1. Heusler Co2MnGa: r2SCAN meta-GGA electronic density of states near the Fermi level (within about 0.2 eV) 0.670 states/eV per atom, mean Fermi speed 2.279 10⁵ m/s, spin polarization near E_F 15.96 %, largest local magnetic moment (spin contribution) 3.003 Bohr magnetons; vs measured: ordered moment 3 μB (L21, for Mn)
2. Li3TaO4 [#121]: DFT (PBEsol) average volume per atom 11.3 A^3/atom; vs measured: Li3TaO4 (C2/c): volume 9.43 Å³/atom (293 K, diffraction)
3. HfVGe4 [C2/m]: PET-OMat-S (machine-learned potential) (remark: without LO-TO splitting) highest-frequency Γ mode without LO–TO splitting 230 cm⁻¹
4. SrMg4Sc [#216], +1.6% [110] uniaxial strain: BEEF-vdW electronic density of states near the Fermi level (within about 0.2 eV) 0.872 states/eV per atom, strain energy E_s 1.180 meV atom⁻¹, uniaxial tensile stress (negative in compression) 0.826 GPa
5. CaCu2AlS4 [I-42m]: DFT (PBEsol) (remark: doubtful: the average over energy may be far from the value at the Fermi level itself, and can even change the other way) electronic density of states near the Fermi level (within about 0.2 eV) 0.352 states/eV per atom
6. ZnLa2 [#123]: r2SCAN+D3(BJ) average volume per atom 29.1 A^3/atom
7. Ga4InAl2N7 [#160]: r2SCAN meta-GGA ρ 6.809 g/cc, average distance from each atom to its closest neighbor 2.098 Å, a-axis lattice constant 2.991 Å, c-axis lattice parameter 51.55 Å, average nearest-neighbor distance at the 6-coordinate Ga site 2.112 Å
8. Hf2ZrS4Se2 [#156]: vdW-DF-C09 (remark: doubtful: it includes the strain energy of another functional's geometry) ΔE_f -1.70 eV per atom
9. NbCuAl [#129]: MACE-MPA-0 (machine-learned potential) second-order elastic constant C44 45.75 GPa, Hill-averaged Poisson ratio 0.376, polycrystalline longitudinal sound velocity 4.956 km s⁻¹, transverse acoustic velocity v_T in polycrystalline form 2.207 km s⁻¹, Debye temperature derived from elastic moduli 297.2 K
10. Y2Ag2TeSe3 [#8]: r2SCAN meta-GGA (remark: doubtful) average high-frequency dielectric constant 8.396, mean long-wavelength refractive index 2.898
11. YLaInSn [#216], lattice parameters set to CaLaInSn values: BEEF-vdW calculated electronic band gap 0.00 eV
12. Pt5SnP [P4/mmm]: HSEsol calculated electronic band gap 0.00 eV
13. InGaPAs [Pmm2], on the lattice of InAlPAs: r2SCAN meta-GGA average distance from each atom to its closest neighbor 2.457 Å, average nearest-neighbor distance at the 4-coordinate Ga site 2.436 Å
14. SbScO3 [#160]: DFT (PBEsol) ΔE_f -2.43 eV per atom
15. HfZrPt2Ga4 [#38], at 12 GPa: r2SCAN-L calculated electronic band gap 0.00 eV
16. VWIrCu [#47]: MS0 average volume per atom 13.4 A^3/atom
17. MnIr [#51]: PBEsol+DMFT largest long-lived d-shell local moment in the paramagnetic state 0.651 Bohr magnetons, highest instantaneous on-site magnetic moment of the d electrons 2.207 Bohr magnetons, m*/m_band 1.594
18. B5P2AsBi2 [C2]: DD-RSH-CAM+SOC calculated electronic band gap 1.29 eV
19. K2Pd3Se4 [#69]: r2SCAN+D3(BJ) ΔE_f -0.79 eV per atom
20. SrTiBr6 [#166]: r2SCAN meta-GGA ρ 3.103 g/cc, average distance from each atom to its closest neighbor 2.591 Å, a-axis lattice constant 12.34 Å, c-axis lattice parameter 7.490 Å, mean distance between the Br site and its first-shell neighbors 2.522 Å
21. AuCu3Zn4 [#123]: r2SCAN meta-GGA average volume per atom 13.3 A^3/atom
22. TaMo2SiC4 [#156]: r2SCAN meta-GGA min. optical phonon freq. at Γ (imag. as negative) 93.09 cm⁻¹
23. Ca3Zn3BiP2H3 [#146]: DFT (PBEsol) min. optical phonon freq. at Γ (imag. as negative) 73.46 cm⁻¹, average high-frequency dielectric constant 11.50, mean long-wavelength refractive index 3.392, birefringence Δn (n_e − n_o) -0.284
24. LaIn2BiTe4 [P2/m]: BEEF-vdW ΔE_f -0.68 eV per atom